DFT results

hausmannite (manganese(II,III) oxide) by PBE0 -> calculated bandgap energy 3.70 eV
cadmium telluromolybdate (P-421m, no. 113), cell and ions relaxed in r2SCAN+rVV10 by PBE0 -> calculated bandgap energy 5.06 eV [expt.: band gap = 3.59 eV (tetragonal)]
HoCoO3 (Pnma) by r2SCAN+U (remark: 4f levels left out) -> calculated bandgap energy 1.94 eV
orthorhombic zinc monoarsenide, using the r²SCAN-relaxed structure by evGW0 -> calculated bandgap energy 0.93 eV [expt.: band gap = 0.9 eV (diffuse reflectance)]